formula, space group, method, remark, result, measured
LaCoNiGe2, I-4m2, r²SCAN, "metallic, and in good metals electrons carry most of the heat", bulk/shear modulus ratio 1.60; vl 5.12 km s⁻¹; vt 2.99 km s⁻¹; Debye velocity 3.32 km s⁻¹; Debye temperature 381 K; minimal lattice thermal conductivity (k_min) 0.92 W m⁻¹ K⁻¹, -
Rb2PdF6, P63mc, r²SCAN, -, pressure coefficient of the band gap dE_g/dP -2.6 meV/GPa; calculated volumetric deformation potential of the energy gap 0.06 eV; calculated aV (lowest direct gap) 0.02 eV; bulk modulus B 24.7 GPa, -
C5H3ClCuN2O2, Pc, r2SCAN+rVV10 shifted to the HSE06 gap, -, long-wavelength limit of the optical refractive index n∞ 1.80; ε_inf 3.25; index of refraction at 589 nm 1.85; long-wavelength birefringence 0.150; birefringence value (Δn) at λ = 589 nm 0.160; Abbe number Vd 22, -
CuUCl6, Cm, r2SCAN+rVV10 shifted to the HSE06 gap, -, nb(589 nm) 2.00; refractive index at 38° from [001] at a wavelength of 589 nm 2.30; real part of the refractive index at 589 nm with the electric field 41° off the a axis 2.55, -
La2MgZrO, P4/mmm, r²SCAN, -, "ħω_p (intraband, unscreened) 2.80 eV; energy of the lowest-lying plasmon 9.11 eV; solar absorptance of an opaque sample 42 %; visible light transmission (VLT) through a 10 nm film 21 %; width of the hyperbolic region 0.00 eV; average interband dielectric loss factor ε″ over the 800–2500 nm band 31", -
Ba3Cu4Ga2, C2/m, r²SCAN, -, occupation n_5p per Ba atom 6.0; band center ε_5p − EF of occupied Ba states -14.14 eV; occupation n_3d per Cu atom 9.8; band center ε_3d − EF of occupied Cu states -3.03 eV; occupation n_4s per Ga atom 1.5; band center ε_4s − EF of occupied Ga states -6.31 eV, -
CsEr3Se5, Pnma, r2SCAN+rVV10 shifted to the HSE06 gap, 4f levels left out, calculated absorption edge offset above Eg 0.62 eV; threshold energy for direct absorption of 10 per micrometer 3.34 eV; coefficient of direct absorption for 589 nm light 0.00 per μm; ideal solar cell efficiency for a 0.5 μm thick absorber with direct absorption only 5.2 %, -
BaSrLaWO6, P-1, r2SCAN+U, -, shear modulus G 47.8 GPa; E 128 GPa; negative ratio of transverse to axial strain 0.34; D_calc 6.87 g/cm3; bulk modulus B 129 GPa; elastic anisotropy index Aᵁ 0.52, -
La6NiPt2, P21/c, r²SCAN, -, volume 30.6 A^3/atom, -
Y3Ag5, P-62m, r²SCAN, -, Ag–Ag nearest-neighbor distance 2.92 Å; nearest-neighbour bond length d(Y–Ag) 3.00 Å, -
SrGaAl3, I4mm, r²SCAN, -, mean Bader atomic volume of strontium 19.4 Å^3; mean Bader atomic volume of gallium 31.2 Å^3; mean Bader atomic volume of aluminum 19.0 Å^3, -
LaYTe2, R3m, r2SCAN+rVV10, -, imaginary part of the dielectric constant due to interband transitions at 3 eV 4.1; imaginary part of the dielectric constant due to interband transitions at 5 eV 8.8, -
Zr2CrCo3, R-3m, r²SCAN, -, "ħω_p (intraband, unscreened) 3.25 eV; minimum unscreened plasma energy over polarizations 3.17 eV; energy of the lowest-lying plasmon 9.33 eV; negative of the ratio of the real to the imaginary part of the permittivity at 633 nm 0.07; solar absorptance of an opaque sample 38 %; visible light transmission (VLT) through a 10 nm film 15 %", -
LaRhPdGa2, I-4m2, r²SCAN, -, Fermi-level DOS projected onto La 5d orbitals (per eV per La atom) 1.01; Fermi-level DOS projected onto La 4f orbitals (per eV per La atom) 0.094; Fermi-level DOS projected onto Rh 4d orbitals (per eV per Rh atom) 0.42; Fermi-level DOS projected onto Pd 4d orbitals (per eV per Pd atom) 0.18; Fermi-level DOS projected onto Ga 4s orbitals (per eV per Ga atom) 0.041; Fermi-level DOS projected onto Ga 4p orbitals (per eV per Ga atom) 0.49, -
Ba2YNbO6, C2/m, r²SCAN, -, r2SCAN band gap before spin-orbit correction 3.61 eV, "Ba2YNbO6 (Fm-3m): band gap = 3.8 eV (powder, diffuse reflectance)"
CsTl2ZnF5, I4/mcm, r²SCAN, -, E_hull 43 meV atom⁻¹; energy of cohesion 3.54 eV per atom; D_calc 6.61 g/cm3; ΔHf (incl. SOC) -2.305 eV per atom, -
ZrTaPt4, C2/m, r²SCAN, -, elastic modulus c44 121 GPa; elastic modulus c55 86.8 GPa; elastic modulus c66 94.6 GPa; elastic modulus c15 16.6 GPa; elastic modulus c25 -19.5 GPa; elastic modulus c35 13.9 GPa, -
Rb2KBP2, C2/c, r2SCAN+rVV10 shifted to the HSE06 gap, -, long-wavelength limit of the optical refractive index n∞ 2.14; ε_inf 4.57; index of refraction at 589 nm 2.37; long-wavelength birefringence 0.592; birefringence value (Δn) at λ = 589 nm 0.933; threshold energy for direct absorption of 1 per micrometer 2.69 eV, -
BaSr7CoFe7O24, R3m, r2SCAN+U, -, occupation n_2p per O atom 5.1; band center ε_2p − EF of occupied O states -2.53 eV, -
Rb2Cu(SO4)2·6H2O, P21/c, HSE, -, calculated band gap Eg 4.55 eV, -
TiW3N4, Pm-3m, r²SCAN, -, reflectivity for light of wavelength 450 nm 86 %; reflectivity for light of wavelength 550 nm 92 %; reflectivity for light of wavelength 633 nm 92 %; reflectivity for light of wavelength 650 nm 92 %, -
NiCu14Au, Amm2, r²SCAN, -, Cu–Cu nearest-neighbor distance 2.50 Å; nearest-neighbour bond length d(Cu–Au) 2.55 Å; nearest-neighbour bond length d(Ni–Cu) 2.55 Å, -
BiZrS2, C2/c, r²SCAN, -, product of resistivity and electron mean free path along the least favourable axis 21.5 ×10⁻¹⁶ Ω m², -
Li2HgGa2Cl6, P-1, HSE, -, calculated band gap Eg 3.88 eV, -